| formula | space group | case | theory | remark | result | experiment |
|---|---|---|---|---|---|---|
| RuVO4 | Cmmm | +3% biaxial strain in the (001) plane, other dimensions held | BLYP | - | density of electronic states g(E) within roughly 0.2 eV on either side of the Fermi level 0.581 states/eV per atom | - |
| cubic barium titanium oxide | - | - | PET-OMAD-S+D3(BJ) (machine-learned potential) | without LO-TO splitting | highest Γ-point phonon frequency 467 cm^-1 | BaTiO3 (P4mm): highest zone-centre phonon = 519 cm⁻¹ (polycrystal, Raman) |
| HfTiV2O8 | No. 6 | - | PBE+U | - | highest spin moment of any atom 0.734 μB | - |
| titania-B | - | -1% biaxial strain in the (001) plane | GFN1-xTB (tight binding) | - | volume per atom 10.4 Å^3/atom | unstrained TiO2 (P42/mnm): volume = 10.41 Å³/atom (diffraction) |
| GeSi2O6 | C2 | +3% biaxial strain in the (001) plane, other dimensions held | DFT-PBEsol | doubtful | directionally averaged hole effective mass (harmonic mean) 3.302 mₑ | - |
| Hg2ZnS2Se | No. 156 | - | DFT-PBE | - | minimum optical phonon frequency ω_min at the Γ point (imaginary modes negative) 22.86 cm^-1 | - |
| Sb2OSe2 | No. 129 | - | MACE-MPA-0+D3(BJ) (machine-learned potential) | without LO-TO splitting | highest Γ-point phonon frequency 345 cm^-1 | - |
| Zn2SeTe | P3m1 | -2% biaxial strain in the (10-10) plane | Stillinger-Weber (force field) | - | volume per atom 25.1 Å^3/atom | - |
| BaReO3 | No. 186 | on the lattice of SrReO3 | vdW-DF-C09 | - | density of electronic states g(E) within roughly 0.2 eV on either side of the Fermi level 0.424 states/eV per atom | - |
| BaCaPb2O6 | No. 123 | - | DFT-r2SCAN | doubtful: it includes the strain energy of another functional's geometry | ΔH_f -1.79 eV per atom | - |
| La3Ti2N3O4 | No. 119 | at 4 GPa | PET-OMat-S (machine-learned potential) | - | volume per atom 13.2 Å^3/atom | - |
| HfZr2N3 | No. 8 | - | DFT-PBEsol | - | volume per atom 11.7 Å^3/atom | - |
| MgCdTe2 | No. 160 | +1.5% biaxial strain in the (0001) plane | DFT (LDA) | - | directionally averaged hole effective mass (harmonic mean) 0.273 mₑ; strain energy E_s 3.197 meV/atom; average in-plane stress (σ_xx + σ_yy)/2 (tensile > 0) 1.082 GPa | - |
| WSn2Se6 | No. 12 | - | optB88-vdW | - | volume per atom 26.0 Å^3/atom | - |
| GaAlNAs | No. 160 | - | revPBE | - | calculated bandgap energy 0.00 eV | - |
| Ag4SrCS | No. 187 | on the lattice of Na4SrCS | DFT-PBEsol | - | mean nearest-neighbor separation 2.348 angstrom; average Ag-site bond length (first coordination sphere) 3.055 angstrom | - |
| Ba2HgCdO4 | P4/mmm | - | PET-OMat-S (machine-learned potential) | - | volume per atom 21.8 Å^3/atom | - |
| InAlPAs | No. 25 | -4.5% biaxial strain in the (001) plane | DFT-PBEsol | - | maximum distance from P to its first-shell neighbors 2.513 angstrom; relative change in the (001) interplanar spacing 4.710 % | - |
| BiYO2Te | No. 107 | +1.6% uniaxial strain along [100] | HSE06@PBE | - | calculated bandgap energy 1.40 eV | - |
| YLuScAlO6 | No. 146 | on the lattice of LuInScAlO6 | DFT-r2SCAN | - | mean nearest-neighbor separation 1.989 angstrom; average Y-site bond length (6 nearest neighbors) 2.238 angstrom | - |
| ZrSi3O8 | No. 42 | +3% biaxial strain in the (100) plane | GLLB-SC | - | calculated bandgap energy 8.28 eV | - |
| BaPbNb2O6 | No. 225 | - | vdW-DF-cx | - | polycrystalline Poisson's ratio ν (Hill average) 0.326; longitudinal acoustic velocity (polycrystalline average) 6.102 km/s; transverse wave speed c_T in a polycrystalline solid 3.099 km/s; Debye characteristic temperature from elastic data 433.8 K | - |
| titanium orthosilicate | No. 4 | - | DFT-PBEsol | doubtful: it relaxed to a cell whose proportions differ from the given one's by over 8% | directionally averaged hole effective mass (harmonic mean) 1.786 mₑ | - |
| BiSbS3 | R3m | +1.5% uniaxial strain along [1-100] | PBE+D3(BJ) | - | a-axis lattice constant 3.985 angstrom; lattice parameter c 27.09 angstrom; crystal density 5.765 g cm⁻³; mean nearest-neighbor separation 2.734 angstrom; smallest first-neighbour distance of sulfur 2.669 angstrom; maximum distance from S to its first-shell neighbors 2.960 angstrom | - |